First-principles data

| crystal | space group | theory | result | lab value |
|---|---|---|---|---|
| Mn5B6 | Cmmm | r²SCAN | B–B nearest-neighbor distance 1.72 angstrom; minimum manganese–boron bond distance d_min 2.15 angstrom | - |
| AlSAt | Pca21 | r2SCAN+rVV10 | number of 3p electrons per aluminum atom in filled states 1.6; number of 3p electrons per sulfur atom in filled states 4.7; occupied S 3p band centre relative to the VBM -3.78 eV; number of 6p electrons per astatine atom in filled states 5.2; occupied At 6p band centre relative to the VBM -1.37 eV | - |
| CsScVF6 | Imma | r2SCAN+U shifted to the HSE06 gap | zero-frequency electronic refractive index 1.50; electronic part of the relative permittivity (ε_el) 2.26; RI at 589 nm 1.52; birefringence Δn at long wavelengths 0.027; birefringence at 589 nm 0.034; Abbe value 26 | - |
| SnSeS | Pmn21 | HSE06 | calculated E_g (direct) 1.57 eV; calculated band gap in the presence of spin-orbit coupling 1.35 eV; calculated direct band gap with SOC 1.54 eV | SnSeS (alloy, P-3m1): band gap = 1.59 eV (nanostructure, diffuse reflectance) |